First-principles data

WC run on Co, (0001) slab, about 14 Å thick finished: work function = 3.99 eV
DFT-PBEsol run on Ru2CuAl (#31) finished: density of states N(E) averaged over approximately EF ± 0.2 eV = 0.939 states/eV per atom
PET-OMat-S (machine-learned potential) run on Pb2SnGeCl8 (#10) (remark: doubtful: the cell and its end members may not have kept one structure) finished: E_mix (ref. PbSnCl4 and PbGeCl4, both R-3m) = 2.348 meV per atom
DFT-PBEsol run on ordered InAs0.4Sb0.6 (#160), (11-20) facet, 4.5 Å film finished: ionization energy = 4.92 eV
DFT (LDA) run on 2H-TaS2, two-dimensional crystal, 3 layers finished: work function = 6.08 eV; vs measured: TaS2 (P63/mmc): work function 5.6 eV
DFT-PBEsol run on tetragonal ZrO2, hafnium replacing zirconium (Hf_{Zr}), 1 in 8 finished: computed largest energy gap near the Fermi level = 4.059 eV, computed HOMO-LUMO gap = 4.059 eV; vs measured: undoped ZrO2 (tetragonal, P42/nmc): band gap 5.8 eV
HSE06@PBE run on InAlPAs (#160), (11-20) facet, 8.2 Å film finished: ionization energy = 5.66 eV
DFT-PBE run on LaNi2B2C (#139), neutral vacancy on the boron sublattice (V_{B}), 30-atom cell, from the pure elements (remark: doubtful: it includes the strain energy of another functional's geometry) finished: E_f = 2.85 eV
PBE0@PBE run on ordered Cd0.5Zn0.5Se (#8), (010) facet, 8.3 Å film finished: electron affinity = 3.44 eV
DFT-PBE run on CuAuSn (#139), (001) facet, 6.5 Å film finished: work function = 4.39 eV
DFT-PBE run on Mg2Ni3P (#166) finished: density of states N(E) averaged over approximately EF ± 0.4 eV = 0.479 states/eV per atom
DFT-PBE run on Ag2Tl2AsCl (Pmn21), (100) surface, 4.6 Å film finished: computed band gap = 1.23 eV
DFT-PBE run on InAlZnO4 (#160) finished: V/N = 11.6 Å3/atom
DFT-PBE run on NaCl-type InTe, (001) facet, 12.3 Å film (remark: doubtful: it includes the strain energy of another functional's geometry) finished: surface energy = 0.09 J/m^2
PBE+D3(BJ) run on Cu2InAlO4 (P-3m1) (remark: doubtful: it includes the strain energy of another functional's geometry) finished: formation enthalpy = -1.47 eV atom⁻¹
HSE06@PBE run on ordered Ga0.5Al0.5As (#156), (11-20) facet, 10.1 Å film finished: computed minimum direct band gap = 2.069 eV